Calculated properties

formula  symmetry  case  theory  remark  result  observed
CoPd$_{2}$Ni  #10  -  PET-OMat-S (machine-learned potential)  -  arithmetic mean of the Voigt and Reuss shear moduli 74.05 GPa; E$_{VRH}$ 193.2 GPa; Voigt-Reuss-Hill Poisson ratio ν$_{VRH}$ 0.305; longitudinal sound velocity v$_{l}$ (polycrystalline) 5.059 km/s; polycrystalline shear wave velocity 2.680 km/s; Θ$_{D}$ (elastic) 376.3 K  -
MgZn2O3  P63mc  on the lattice of CdZn2O3  r2SCAN  -  arithmetic mean of the Voigt and Reuss shear moduli 50.89 GPa; E$_{VRH}$ 127.4 GPa; single-crystal elastic constant C11 162.7 GPa; single-crystal elastic constant C12 59.71 GPa; single-crystal elastic constant C13 39.88 GPa  -
Nb2Ru3Ag  R-3m  -  PET-OMat-S (machine-learned potential)  -  arithmetic mean of the Voigt and Reuss shear moduli 78.11 GPa; E$_{VRH}$ 208.9 GPa; single-crystal elastic constant C11 336.2 GPa; single-crystal elastic constant C12 191.0 GPa; single-crystal elastic constant C13 139.1 GPa; single-crystal elastic constant C33 323.7 GPa  -
SrBaZr$_{2}$O$_{6}$  #25  -  MACE-MPA-0 (machine-learned potential)  -  arithmetic mean of the Voigt and Reuss shear moduli 73.69 GPa; E$_{VRH}$ 188.6 GPa  -
fluorite-type AuIn$_{2}$  -  -  PET-OMat-S (machine-learned potential)  -  arithmetic mean of the Voigt and Reuss shear moduli 23.04 GPa; E$_{VRH}$ 59.76 GPa; single-crystal elastic constant C11 74.75 GPa; single-crystal elastic constant C12 36.23 GPa; single-crystal elastic constant C44 25.96 GPa; Voigt-Reuss-Hill Poisson ratio ν$_{VRH}$ 0.297  -
3R β-indium sesquiselenide  -  -  PBE+D3(BJ)  -  arithmetic mean of the Voigt and Reuss shear moduli 21.34 GPa; E$_{VRH}$ 54.38 GPa; single-crystal elastic constant C11 97.23 GPa; single-crystal elastic constant C12 35.54 GPa; single-crystal elastic constant C13 22.42 GPa; single-crystal elastic constant C33 42.41 GPa  -
PdAu$_{2}$In$_{3}$  #160  -  PET-MAD-S 1.6 (machine-learned potential)  -  arithmetic mean of the Voigt and Reuss shear moduli 5.14 GPa; E$_{VRH}$ 15.11 GPa; single-crystal elastic constant C11 89.61 GPa; single-crystal elastic constant C12 82.52 GPa; single-crystal elastic constant C13 72.57 GPa; single-crystal elastic constant C33 96.35 GPa  -
K$_{2}$ClF  #123  -  PET-MAD-S 1.6 (machine-learned potential)  -  arithmetic mean of the Voigt and Reuss shear moduli 13.54 GPa; E$_{VRH}$ 34.11 GPa; single-crystal elastic constant C11 41.07 GPa; single-crystal elastic constant C12 21.87 GPa; single-crystal elastic constant C13 7.99 GPa; single-crystal elastic constant C33 55.24 GPa  -
Al$_{2}$TaSbO$_{8}$  #8  -  PET-OMat-S (machine-learned potential)  -  arithmetic mean of the Voigt and Reuss shear moduli 77.37 GPa; E$_{VRH}$ 202.0 GPa; Voigt-Reuss-Hill Poisson ratio ν$_{VRH}$ 0.306; longitudinal sound velocity v$_{l}$ (polycrystalline) 7.069 km/s; polycrystalline shear wave velocity 3.740 km/s; Θ$_{D}$ (elastic) 541.8 K  -
Cu2O  Pn-3m  -  PBE  doubtful  arithmetic mean of the Voigt and Reuss shear moduli 7.37 GPa; E$_{VRH}$ 21.63 GPa; single-crystal elastic constant C11 119.4 GPa; single-crystal elastic constant C12 101.2 GPa; single-crystal elastic constant C44 6.42 GPa; Voigt-Reuss-Hill Poisson ratio ν$_{VRH}$ 0.466  shear modulus 10.3 GPa (single crystal, ultrasonic), Young's modulus 30.12 GPa, C11 116.5 GPa (pulse-echo), C12 100.3 GPa (pulse-echo), C44 10.9 GPa (cubic), Poisson's ratio 0.453 (Cu2O type, 293 K, Hill average from single-crystal elastic constants, ultrasonic pulse)
ThNi$_{2}$  #227  -  MACE-MPA-0 (machine-learned potential)  -  arithmetic mean of the Voigt and Reuss shear moduli 19.81 GPa; E$_{VRH}$ 56.01 GPa; single-crystal elastic constant C11 127.0 GPa; single-crystal elastic constant C12 98.88 GPa; single-crystal elastic constant C44 24.90 GPa; Voigt-Reuss-Hill Poisson ratio ν$_{VRH}$ 0.414  -
barium selenite  #11  -  PBEsol  -  arithmetic mean of the Voigt and Reuss shear moduli 25.51 GPa; E$_{VRH}$ 65.28 GPa; Voigt-Reuss-Hill Poisson ratio ν$_{VRH}$ 0.280; longitudinal sound velocity v$_{l}$ (polycrystalline) 4.022 km/s; polycrystalline shear wave velocity 2.225 km/s  -